Calculated properties

Ti2Cu3 in I4/mmm, tetragonal ((001) biaxial strain, ε = +0.5%) was studied in r2SCAN (remark: doubtful), where its volume equals 14 Å³/atom. In experiments on unstrained Ti2Cu3 (I4/mmm), the volume is 13.77 Å³/atom (diffraction).
Within B1WC, LiZnCdGaSe4 in I-4, tetragonal is found to have a calculated band gap of 2.4 eV.
Within r2SCAN, palladium monosilicide in Pm-3m, cubic (under an applied pressure of 3 GPa) is found to have a volume of 14 Å³/atom. Experiment gives PdSi (Pnma) at ambient pressure a volume of 14.65 Å³/atom (diffraction).
MgBeSi2P4 in I-4, tetragonal was studied in PBEsol (remark: doubtful), where its mean electronic relative permittivity equals 9.524 and its long-wavelength refractive index (mean over directions) equals 3.086.
Within SCAN+rVV10, MgPtGa in P-6m2 is found to have a calculated band gap of 0.0 eV.
Within r2SCAN, Pb2ScBiO6 in R-3, rhombohedral (+1.5% [0001] uniaxial strain) is found to have an energy relative to the unstrained cell of 1.144 meV/atom and a uniaxial stress, positive in tension of 2.031 GPa.
tetragonal Cu3AsS4 (under an applied pressure of 3 GPa) was studied in r2SCAN, where its median energy of the optical transitions equals 2.107 eV.
Within r2SCAN, MgGeZn2O4 in I-42m is found to have a formation energy of -1.7 eV/atom.
Cr2PdTe6 in P-31m, trigonal (uniaxially strained by +1% along [11-20], zero transverse strain) was studied in OFR2, where its calculated band gap equals 0.0 eV.
aluminium trichloride in C2/c, monoclinic (under an applied pressure of 2 GPa) was studied in LDA, where its calculated band gap equals 4.1 eV.
Sc3In3HfSe8 in R-3m, rhombohedral was studied in PBEsol, where its calculated band gap equals 0.0 eV.
MnNi4Ge6 in I-42m was studied in SevenNet-l3i5 (machine-learned potential) (remark: without LO-TO splitting), where its highest zone-center phonon equals 296 cm-1.
Within HSE12s, CaBiSeS in R3m, rhombohedral is found to have a calculated band gap of 0.0 eV.
UGeSe in I4/mmm, tetragonal (+0.5% [001] uniaxial strain) was studied in HSE06, where its calculated band gap equals 0.0 eV.
Sr4HgPb2 in R-3m, rhombohedral was studied in MS2 (remark: doubtful: the gap is so narrow that the bands may be crossed or inverted), where its calculated band gap equals 0.1 eV.
Within MS-B86bl, Hf3Nb2C4 in C2/m is found to have a calculated band gap of 0.0 eV.